At the LDA level, BrCl₂In (No. 12) shows a volume of 26.5 Å³/atom.

At the r²SCAN level, CuHfPdY (No. 216) shows a volume of 19.2 Å³/atom.

According to HSEsol, O₁₂Si₂Y₅ (No. 12) has a volume of 11.8 Å³/atom.

According to PET-OMAD-S+D3(BJ) (machine-learned potential), Br₅ClCs₂Si (No. 107) has a volume of 29.6 Å³/atom.

At the MACE-MPA-0 (machine-learned potential) level, BaAl2SiSe6 (P1) shows a volume of 27.6 Å³/atom.

According to MACE-MPA-0 (machine-learned potential), Sc2TiSnO7 (Cm) has a volume of 14.1 Å³/atom.

At the HSE12s+SOC level, RuPtO4 (Cmmm) (at 2 GPa) shows a volume of 10.3 Å³/atom.

At the rigid-ion Morse (force field) level, β-Al2TiO5 (Cmcm) (+1% uniaxial strain along [001]) (remark: doubtful: it relaxed to a cell whose proportions differ from the given one's by over 8%) shows a volume of 10.3 Å³/atom.

At the GGA-PBEsol level, La2AsN (P4/mmm) shows a volume of 23.8 Å³/atom.

At the Stillinger-Weber (force field) level, Cd2Zn3S2Te3 (R3m) (+0.8% biaxial strain in the (0001) plane) shows a volume of 27.0 Å³/atom.

At the HSE level, CuMgPbPt (No. 216) shows a volume of 17.7 Å³/atom.

At the PET-OMat-S (machine-learned potential) level, Al₃Fe₃Pt₂RuTi₃ (No. 44) shows a volume of 13.5 Å³/atom.

At the HSE level, H₄Li₂Mg (No. 139) shows a volume of 10.3 Å³/atom.

According to SCAN+rVV10, AsNiSc₂ (No. 38) (under biaxial strain of -2% in the (001) plane) has a volume of 17.0 Å³/atom.

According to HSE06+D3(BJ), In₃Te₄ (No. 166) has a volume of 29.0 Å³/atom.

According to GGA-PBEsol, CuHg2GaTe4 (Cm) has a volume of 30.4 Å³/atom.

According to PET-OMat-S (machine-learned potential), AlAs₃BGa (No. 156) (pressurized to 5 GPa) has a volume of 19.2 Å³/atom.

At the PET-OMat-S (machine-learned potential) level, Pd₂Si₃ (No. 194) shows a volume of 16.1 Å³/atom.

According to r²SCAN, Pd9CdIn2 (P-3m1) has a volume of 16.0 Å³/atom.

According to r2SCAN+D3(BJ), SeTeTi₃ (No. 63) has a volume of 20.3 Å³/atom.

At the MS-B86bl level, D022 Al₃Nb (No. 139) (ε_[100] = -0.5%, uniaxial) shows a volume of 15.9 Å³/atom.

At the r²SCAN level, AlScSe₃SrTe (No. 39) shows a volume of 29.9 Å³/atom.

According to BEEF-vdW, orthorhombic AlO₃Y has a volume of 10.5 Å³/atom. As measured, AlO3Y (P63/mmc) has a volume of 12.34 Å³/atom (diffraction).

According to r2SCAN+D3(BJ), AsBrTe (No. 186) has a volume of 28.7 Å³/atom.

According to GGA-PBEsol, Be₅Sc (No. 191) has a volume of 10.2 Å³/atom.

According to GGA-PBEsol, BaCuGa₂Zn (No. 119) has a volume of 20.5 Å³/atom.

At the r²SCAN level, Br₆PbRbTl (No. 149) (under biaxial strain of -0.75% in the (11-20) plane) shows a volume of 40.2 Å³/atom.

At the HSE level, AlGaMn₆N₂ (No. 225) (remark: doubtful) shows a volume of 14.1 Å³/atom.

At the r²SCAN level, V3B4 (Immm) shows a volume of 8.4 Å³/atom. In the lab, it shows a volume of 8.52 Å³/atom (diffraction).

According to r²SCAN, wurtzite BeO (P63mc) (-1% biaxial strain in the (10-10) plane) has a volume of 6.8 Å³/atom. Experimentally, unstrained BeO (P63mc) has a volume of 6.90 Å³/atom (diffraction).

According to GGA-PBEsol, InPdY (No. 189) has a volume of 21.1 Å³/atom.

At the r2SCAN-L level, Ca2Ga3Ge (Cm) shows a volume of 21.2 Å³/atom.